Calculations on L12 CrPt₃ (space group Pm3̄m) with HSEsol yield an E_f of -0.34 eV/atom. With MS2, we obtain for CoPS3 (space group C2/m) (remark: in its own antiferromagnetic order) a magnetization M of 0.00 μB/atom. Calculations on InBr₃ (space group C2/m) with DFT (PBEsol) yield a calculated energy gap of 2.58 eV. Calculations on spinel ZnCr2S4 (space group Fd-3m) with r2SCANh yield a magnetization M of 0.86 μB/atom. As measured, it has a saturation moment per atom of 0.8571 μB (single crystal, in a saturating field, 1.5 K, pulsed-field magnetisation). With DFT-LDA, we obtain for cubic perovskite KNbO₃ an a-axis lattice constant of 3.954 angstrom. In the lab, it shows a = 4.021 Å (cubic perovskite, high-temperature cubic phase). With HSE06+D3, we obtain for zinc-blende InSb (space group F-43m) a B0 of 51 GPa. In experiments on it, the bulk modulus is 47 GPa (zincblende). Calculations on Sm₂Mn₃Sb₄S₁₂ (space group C2/m) with BLYP (remark: in its own antiferromagnetic order; 4f moments left out) yield a magnetization M of 0.00 μB/atom. Calculations on IrGe (space group Pnma) with revPBE yield an a-axis lattice constant of 5.624 angstrom, a unit cell dimension b of 3.624 angstrom and a lattice parameter c of 6.362 angstrom. In experiments on IrGe (Pnma), a = 5.611, b = 3.49, c = 6.281 Å (diffraction, on the paper's own axes). Calculations on perovskite BaZrS3 (space group Pnma) with HSE06+D3 yield an ε∞ of 7.72. With PBE0, we obtain for alabandite (MnS) (remark: in its own antiferromagnetic order) a magnetization M of 0.00 μB/atom. With r2SCAN meta-GGA, we obtain for 2H-SnS₂ (remark: the highest polar mode's) a Γ-point TO mode frequency of 345 cm-1. Calculations on alpha-Zr with r2SCAN meta-GGA yield a shear modulus (isotropic average) of 41.1 GPa, an isotropic modulus of elasticity E of 108 GPa, an effective isotropic Poisson ratio of 0.311, a single-crystal elastic constant C11 of 154 GPa, a single-crystal elastic constant C12 of 63.4 GPa and a single-crystal elastic constant C13 of 63.6 GPa. As measured, it has a shear modulus of 37.5 GPa (298 K, ultrasonic sound velocities), a Young's modulus of 96.5 GPa (tempered at 650 F), a Poisson's ratio of 0.33 (298 K, crystal bar), a C11 of 143.4 GPa (hcp, single crystal, 298 K), a C12 of 72.8 GPa (single crystal, ultrasonic) and a C13 of 65.88 GPa (hcp, single crystal, 298 K). Calculations on Bi₄Ge₃O₁₂ (space group I4̄3d) with revPBE+D3 (remark: of the electrons alone, at long wavelengths) yield a refr. index of 2.16 and an optical birefringence of 0.000. Experiment gives it a refractive index of 2.15 (undoped). Calculations on YAB (YAl3(BO3)4) (space group R32) with DFT (PBE) yield a B0 of 185 GPa. Calculations on tetragonal KO₂ with vdW-DF-cx yield an a-axis lattice constant of 3.879 angstrom and a lattice parameter c of 6.685 angstrom. As measured, it has a = 4.033, c = 6.699 Å (tetragonal). With DFT (PBE), we obtain for LiCa₃OsO₆ (space group R3̄c) an a-axis lattice constant of 9.332 angstrom and a lattice parameter c of 10.824 angstrom. Experiment gives LiCa3OsO6 (R-3c) a = 9.274, c = 10.78 Å (290 K, diffraction). With PBE+D3, we obtain for NbFeSb half-Heusler a calculated energy gap of 0.54 eV. In the lab, it shows a band gap of 0.51 eV (at an unstated temperature, from high-temperature transport measurements). With BEEF-vdW, we obtain for Pd(IO3)2 (space group Pbca) an E_f of -0.27 eV/atom. With revTPSS, we obtain for V5Ge3 (space group I4/mcm) an atomic volume of 13.4 Å³ per atom. In the lab, V5Ge3 (P63/mcm) shows a volume of 14.23 Å³/atom (diffraction). Calculations on cubic CaF₂ with DFT (PBEsol) yield an a-axis lattice constant of 5.415 angstrom. When it is measured, a = 5.463 Å. With r2SCAN0, we obtain for L12 Fe₃Pt an atomic volume of 13.4 Å³ per atom. When it is measured, the volume is 12.97 Å³/atom (diffraction). With optB86b-vdW, we obtain for tetragonal Ni₃P an E_f of -0.45 eV/atom. When Ni3P (I-4) is measured, the formation enthalpy is -210 kJ/mol (298 K, thermochemical tables). Calculations on zinc blende AlAs with B3LYP yield a Γ-point TO mode frequency of 351 cm-1. In experiments on AlAs (F-43m), the zone-centre TO phonon is 361 cm⁻¹. Calculations on Li2MoO3(TeO3) (space group P21/c) with r2SCAN+D3 yield an a-axis lattice constant of 5.353 angstrom, a unit cell dimension b of 12.924 angstrom, a lattice parameter c of 8.387 angstrom and a lattice angle β of 124.58 deg. Calculations on Fe2P-type Pt₂Ge (space group P6̄2m) with vdW-DF3-opt2 yield an a-axis lattice constant of 6.800 angstrom and a lattice parameter c of 3.496 angstrom. When it is measured, a = 6.68, c = 3.53 Å (Fe2P type). With revPBE+D3, we obtain for Ti2GeC MAX phase (space group P63/mmc) a single-crystal elastic constant C33 of 335 GPa, a single-crystal elastic constant C44 of 147 GPa and a single-crystal elastic constant C66 of 119 GPa. Calculations on Ba3P3O10Cl (space group Pca21) with DFT (PBE) yield an a-axis lattice constant of 14.467 angstrom, a unit cell dimension b of 5.661 angstrom and a lattice parameter c of 14.388 angstrom. As measured, it has a = 14.277, b = 5.597, c = 14.159 Å (293 K, diffraction, on the paper's own axes). With PBE0, we obtain for skutterudite CoAs₃ a calculated energy gap of 1.08 eV. In experiments on CoAs3 (Im-3), the band gap is 0.25 eV (skutterudite, approximate). With optB86b-vdW, we obtain for zircon-type YAsO₄ (space group I4₁/amd) an a-axis lattice constant of 7.073 angstrom and a lattice parameter c of 6.319 angstrom. When it is measured, a = 7.039, c = 6.272 Å (chernovite, single crystal). With r2SCAN meta-GGA, we obtain for CaTa4O11 (space group P6322) an atomic volume of 12.9 Å³ per atom. Measurements on it find a volume of 12.81 Å³/atom (diffraction). Calculations on hexagonal LaBr₃ with DFT (PBE) yield an atomic volume of 32.3 Å³ per atom. In experiments on it, the volume is 30.98 Å³/atom (diffraction). Calculations on LiTi₂O₄ spinel with r2SCAN meta-GGA yield an a-axis lattice constant of 8.381 angstrom. Experimentally, it has a = 8.405 Å (spinel, 300 K).